crystal & symmetry & system & experimental value & method & calculated energy gap [eV] \\
\hline
MgTe & - & (110)-oriented film, approximately 12 Å thick, with Se on the outermost Te sites & - & GGA-PBEsol & 0.61 \\
orthorhombic FeB$_{2}$ & Pnma & (100) face, 7.2 Å slab & - & r²SCAN & 0.00 \\
rhombohedral GaSbSe$_{2}$Te & R3m & 2D slab, 2-layer slab & - & PBE+D3(BJ) & 0.00 \\
TiW$_{3}$Te$_{6}$S$_{2}$ & - & 2D slab & - & GGA-PBEsol & 0.00 \\
tetragonal SiS2 & I-42d & - & - & HSE06@PBE & 4.33 \\
tetragonal TaNi$_{2}$ & I4/mmm & - & - & GGA-PBEsol & 0.00 \\
tetragonal CaBe$_{2}$Ge$_{2}$ & P4/nmm & (100) face, 5.9 Å slab & - & WC & 0.00 \\
monoclinic ordered Al$_{0.5}$Ga$_{0.5}$As & Cm & (010) face, 6.0 Å slab & - & HSE06@PBE & 1.52 \\
orthorhombic SnSi$_{2}$ & Imm2 & (010) face, 6.2 Å layer with hydrogen surface passivation & - & WC & 1.05 \\
CdTe & - & (110)-oriented film, approximately 9 Å thick, with Se on the outermost Te sites & - & GGA-PBE & 1.11 \\
ferroelectric LiTaO$_{3}$ & - & (11-20) face, 5.1 Å slab & bulk LiTaO3 (R3c): band gap = 4.8 eV & HSE06@PBE & 5.67 \\
monoclinic MoGeSi & C2/m & (110) face, 9.0 Å slab & - & r²SCAN & 0.00 \\
LaYO3 & P3m1 & (11-20) surface, 5.7 Å film & - & HSE06@PBE & 3.88 \\
α-GeSe & Pnma & 2D slab, 4-layer slab & GeSe (Pnma): band gap = 1.26 eV (nanostructure, 4 layers, diffuse reflectance) & r²SCAN & 1.03 \\
orthorhombic ordered Hf$_{0.5}$Zr$_{0.5}$O$_{2}$ & Pmmn & - & - & GGA-PBE & 4.17 \\
rhombohedral ordered Mg$_{0.5}$Zn$_{0.5}$Se & R3m & (11-20) face, 8.2 Å slab & - & WC & 2.27 \\
Ga8P6AsSb & Cm & - & - & AM05 & 0.59 \\
rhombohedral Na$_{2}$Li$_{2}$TeSe & R3m & (11-20) face, 9.4 Å slab & - & HSE06@PBE & 2.98 \\
Ta2VC3 & I4/mmm & (110) surface, 8.8 Å film & - & LDA & 0.00 \\
orthorhombic CoNiSi & Pnma & (010) face, 5.5 Å slab & - & GGA-PBE & 0.00 \\
rutile TiO$_{2}$ & - & (001) face, 8.8 Å slab & bulk TiO2 (rutile, P42/mnm): band gap = 3.1 eV & r²SCAN & 2.88 \\
monoclinic Ni$_{2}$Cu$_{3}$ & C2/m & (001) face, 12.1 Å slab & - & r²SCAN & 0.00 \\
Sc2Zn2AlInO8 & Cm & - & - & revPBE & 2.13 \\
TiSi2 & - & (001) film, about 7 Å thick & - & WC & 0.00 \\